| compound | space group | system | expt. | method | remark | result |
|---|---|---|---|---|---|---|
| Zn₂SnSiP₄ | I4̄ | - | - | the study of doping limits (r2SCAN+rVV10, against HSE06's band edges) | - | E_CBM − E_pin for n-type doping 0.36 eV; Fermi-level limit for hole doping, measured upward from the top of the valence band 0.05 eV |
| Os₂Ir | Cmcm | - | - | r2SCAN | - | ΔHf -0.01 eV per atom |
| In₂O(PO₄) | P1̄ | - | - | HSE06 | - | calculated lowest direct bandgap 3.60 eV; bandgap calculated with spin–orbit coupling (SOC) 3.35 eV |
| Y₄TeS₂ | Cmcm | (130) face | - | r2SCAN+rVV10 | - | specific surface energy 0.91 J/m2 |
| BaNd₂S₄ | I4̄2d | (100) face | - | r2SCAN+rVV10 | - | specific surface energy 0.82 J/m2 |
| Li₄SiS₄ (lithium orthothiosilicate) | Cmcm | - | - | r2SCAN+rVV10 | - | ΔHf -1.31 eV per atom |
| Pb2MoO5 | C2/m | - | density = 7.1 g/cm³ (single crystal) | r2SCAN | - | calculated density 7.01 g/cc; formation energy ΔEcp relative to the most competing phases -4 meV/atom; atomisation energy per atom 4.98 eV per atom |
| Rb₂HgSe₂ | Pbam | - | - | r2SCAN+rVV10 | - | volume 35.4 Å³ per atom |
| YCoOs | Imma | - | - | r2SCAN | - | bulk modulus B0 155 GPa |
| WSi₃₁ | Cm | - | - | HSE06 | - | strongest IR peak position in HSE06 397 1/cm; band strength A of the most intense infrared absorption with the HSE06 hybrid functional 19 km/mol per formula unit; HSE06 total integrated infrared absorption intensity per unit volume 0.33 km/mol per Å³; relative contribution of the most intense peak to the total infrared intensity at the HSE06 level 9 %; highest Γ-point phonon frequency without LO–TO splitting (HSE06) 513 1/cm |
| LiCrTiO₄ (lithium chromium titanate) | P4₃22 | - | - | r2SCAN | - | modulus of elasticity in shear 75 GPa; E 192 GPa |
| La₃ZnSi₃ | Imm2 | - | - | r2SCAN | - | ΔHf -0.76 eV per atom |
| monoclinic cadmium orthotellurate | - | - | - | r2SCAN | - | calculated density 7.42 g/cc; formation energy ΔEcp relative to the most competing phases 10 meV/atom; atomisation energy per atom 3.56 eV per atom |
| Rb₃AuPb₄ | Pmmn | - | - | r2SCAN | - | ΔHf -0.37 eV per atom |
| Tm3AsS2 | Immm | - | - | r2SCAN | 4f levels left out | calculated E_gap 0.00 eV |
| GaGeS₃ | P3̄1m | - | - | r2SCAN+rVV10 | - | calculated density 3.84 g/cc; formation energy ΔEcp relative to the most competing phases 100 meV/atom; atomisation energy per atom 3.75 eV per atom |
| HfMnGe | P6̄2m | - | - | r2SCAN | - | ΔHf -0.64 eV per atom |
| HgCd2Te3 | P3m1 | (10-12) surface | - | r2SCAN+rVV10 | - | specific surface energy 0.37 J/m2 |
| La₄Sn₅Si₂ | Pmm2 | - | - | r2SCAN | - | calculated density 6.41 g/cc; formation energy ΔEcp relative to the most competing phases 73 meV/atom; atomisation energy per atom 4.46 eV per atom; density of states at the Fermi level 0.44 per eV per atom |
| Ca2CuAl | Fm-3m | - | - | r2SCAN+rVV10 | - | ΔHf -0.04 eV per atom |
| MoPt2Si3 | Pmc21 | - | volume = 14.57 Å³/atom (293 K, diffraction) | r2SCAN | - | volume 14.7 Å³ per atom |
| VMo₂C₂ | R3̄m | Oᵢ center | - | r2SCAN | - | binding energy of an extra oxygen atom to the host lattice 1.43 eV; volume change on inserting one O atom 4.6 Å^3; change in total cell magnetisation on addition of one oxygen atom 0.00 μB |
| Dy₃Co₃Cu | Cmcm | (021) face | - | r2SCAN | - | vacuum work function 2.99 eV |
| BiZr2O2 | P-3m1 | - | - | r2SCAN+rVV10 | - | bulk modulus B0 144 GPa |
| Ca₃Au₃In | Cmcm | (011) face | - | r2SCAN | - | vacuum work function 3.04 eV |
| LiAg₃Au₃ | Cmmm | - | - | r2SCAN | - | volume 16.8 Å³ per atom |
| Mn₃Ru₁₃ | Amm2 | - | - | r2SCAN | - | magnetic moment per atom 0.10 Bohr magnetons per atom |
| Hf₃SnO₈ | P2 | - | - | G0W0@r2SCAN | - | offset of the lowest direct bandgap above the fundamental bandgap in one-shot GW before excitonic corrections 0.13 eV |
| CaSb₂Te₄ | R3̄m | - | - | r2SCAN | - | calculated E_gap 0.85 eV |
| Cu₂ZnSiSe₃S | Cm | - | - | r2SCAN | - | bulk modulus B0 76 GPa |
| D022 NbPd₃ | - | - | - | LDA | - | modulus of elasticity in shear 100 GPa; E 265 GPa |
| Sr₂Pd₆Sn | C2/m | - | - | r2SCAN+rVV10 | - | volume 19.8 Å³ per atom |